HSE06 predicts that Mg2Zn3Se4Te (R3m) has a formation energy of -0.98 eV per atom.
HSE06 predicts that CdZnTe2 (P3m1) has a theoretical band gap of 1.66 eV.
PBEsol gives W6PtAl (Pm-3) a Poisson's ratio (Hill average) of 0.286, a longitudinal speed of sound in a polycrystal of 5.259 km/s, a transverse speed of sound in a polycrystal of 2.881 km/s and an elastic Debye temperature of 384.8 K.
HSE06 gives K2ZnSe2 (Ibam) a theoretical band gap of 3.14 eV. Measurements on K2ZnSe2 (Ibam) find a band gap of 3.4 eV (powder, diffuse reflectance).
r²SCAN predicts that C15b MgCu4Sn has a formation energy of -0.12 eV per atom.
HSE06 gives Mn2Pb3Se2Te3 (R3m) (remark: not the ground state) a largest spin moment on one atom of 4.726 μB.
r²SCAN+SOC gives InB3Sb2As2 (Cm) (remark: doubtful: it includes the strain energy of another functional's geometry) a formation energy of 0.33 eV per atom.
PET-MAD-S 1.6 (machine-learned potential) gives Mo2InC (R3m) a bulk modulus of 171 GPa.